Computed values

r2SCAN gives Nb3Fe7CoAl in P3m1 (remark: not the ground state) a lattice constant a of 4.850 Å and a lattice constant c of 7.861 Å.
r2SCAN gives a (110) slab of orthorhombic TiVO₄ in Pmma (5.3 Å film) a largest spin moment on one atom of 1.434 μB.
MACE-MPA-0 (machine-learned potential) predicts that tetragonal Hf₈NiGe₃ in P422 has a bulk modulus of 139 GPa.
WC gives the (101) surface of Hf3Zn2 in P4/mmm (12.7 Å film) a work function of 3.5 eV.
HSE06 gives selenium incorporated on the sulfur sublattice (SeS) (next to 1 Ge) in orthorhombic Ag₂GeS₃ in Cmc2₁ (1 in 24) a calculated widest gap near the Fermi level of 1.597 eV and a calculated gap between filled and empty levels of 1.597 eV. Experimentally, Ag2GeS3 (Cmc21) has an optical gap of 2.04 eV (extrapolated as for an indirect gap, at an unstated temperature, by diffuse reflectance, on a polycrystalline sample).
PBEsol predicts that a neutral tin vacancy (VSn) in tetragonal BeZnSn₂As₄ in I-42m (32-atom cell, from the pure elements) has a defect formation energy of 3.5 eV.
PBE0 gives FrLiAg2S2 in C2/m a median energy of the optical transitions of 7.317 eV.
PBEsol gives a (10-10) film of La3IrNi2Zn3 (about 12 Å thick (on the ordered crystal's own axes), with Pr for the outermost La) a net moment of 0.3 μB per atom.
r2SCAN gives a (001) slab of tetragonal CsO₂ (14.3 Å film) a surface energy of 0.1 J/m².
r2SCAN gives orthorhombic YPdGa₂ in Cmcm an energy of formation of -0.9 eV per atom.
HSE06 predicts that a (100) slab of orthorhombic Pb₃Sn₂SeTe₄ in Imm2 (4.5 Å film) has a calculated smallest direct gap of 1.410 eV.
r2SCAN+SOC predicts that a neutral palladium-on-scandium antisite (PdSc) (11-fold site) in orthorhombic Sc₅Pd₂As in Fmmm (32-atom cell) has a density of states within about 0.4 eV of the Fermi level of 0.807 states/eV per atom.
HSE06 gives orthorhombic MgPt₃ in Cmmm a density of states within about 0.4 eV of the Fermi level of 0.530 states/eV per atom, a shear modulus (Hill average) of 77.81 GPa, a Young's modulus (Hill average) of 207.3 GPa and a Poisson's ratio (Hill average) of 0.332.
r2SCAN gives a neutral Nb-on-Sc antisite in ScNbCo4 in F-43m (24-atom cell) a spin polarisation near the Fermi level of -11.82 %, a net spin moment of the cell of 19.54 μB and a largest spin moment on one atom of 1.515 μB.
HSEsol gives Ga2Al3N5 in C2/m a calculated smallest direct gap of 4.165 eV. As measured, Al0.6Ga0.4N (alloy, wurtzite, P63mc) has a band gap of 4.72 eV (film, 295 K, optical transmission).
r2SCAN+SOC gives AcBr2I in Cmcm a hole mass (harmonic mean over directions) of 0.735 m_e.
PBEsol+D3(BJ) predicts that GaAl2AsSb2 in I-4m2 has a mean electron mass of 0.05 electron masses.
BEEF-vdW gives arsenic incorporated on the tin sublattice (AsSn) in cubic Pd₇Sn in Fm-3m (1 in 4) a density of states within about 0.4 eV of the Fermi level of 1.208 states/eV per atom.
optPBE-vdW gives tetragonal YMnPdSi₂ in I-4m2 a density of states within about 0.2 eV of the Fermi level of 0.606 states/eV per atom.
SCAN predicts that NbSn2PtTe8 in P2/m (remark: doubtful: it includes the strain energy of another functional's geometry) has an energy of formation of -0.2 eV per atom.
PBEsol gives a neutral antimony vacancy (VSb) in hexagonal YPd₂Sb in P6₃/mmc (32-atom cell) a density of states within about 0.4 eV of the Fermi level of 0.556 states/eV per atom.
AM05 gives rhombohedral BaSrCd₃Hg in R3m a density of states within about 0.4 eV of the Fermi level of 0.691 states/eV per atom.
r2SCAN predicts that a (010)-oriented slab of In₅Ge (about 8 Å thick, with Ga for the outermost In) (remark: doubtful) has a density of states within about 0.2 eV of the Fermi level of 0.399 states/eV per atom.
r2SCAN gives nitrogen incorporated on the oxygen sublattice (NO) in orthorhombic CaBiO₂I in Cmcm (1 in 12) a lattice constant a of 5.783 Å, a lattice constant b of 13.25 Å, a lattice constant c of 5.702 Å, a mean distance from the doped site to its 4 nearest neighbours of 2.327 Å and a change in volume per atom of 0.552 %.
HSE06 predicts that Ag substituting for Pd in CaPd2Zn2 in P4/mbm (1 in 12) has a substitution energy of 1.5 eV.
vdW-DF2 gives C54 TiSi2 in Fddd (remark: doubtful: it includes the strain energy of another functional's geometry) an energy of formation of -0.1 eV per atom. Measurements on it find a formation enthalpy of -160 kJ/mol (mass spectrometry).
v2-sregTM gives arsenic incorporated on the selenium sublattice (AsSe) (3-fold site) in rhombohedral Ti₄MnSe₈ in R-3m (1 in 16) a density of states within about 0.4 eV of the Fermi level of 0.472 states/eV per atom, a spin polarisation near the Fermi level of -5.03 %, a net spin moment of the cell of 8.606 μB and a largest spin moment on one atom of 4.084 μB.
PBEsol predicts that tetragonal Mg₄CuZn in I422 has a volume of 18 Å³ per atom.
PBEsol+D3(BJ) gives a (11-20) slab of rhombohedral CaZnSbH in R3m (8.6 Å film) an ionization potential of 4.3 eV.
PBEsol gives a neutral platinum vacancy (VPt) (next to 6 Al and 3 U) in hexagonal UPtAl in P-62m (27-atom cell) a mean outward shift of the defect site's first shell of neighbours of -0.069 Å and a largest shift of a host atom of 0.154 Å.
PET-MAD-S 1.6 (machine-learned potential) gives Sr4Ca6Pd3Ir in P1 a volume of 32 Å³ per atom.
LDA predicts that orthorhombic Ir₄AgRh₂ in Amm2 (remark: doubtful: it includes the strain energy of another functional's geometry) has an energy of formation of 0.2 eV per atom.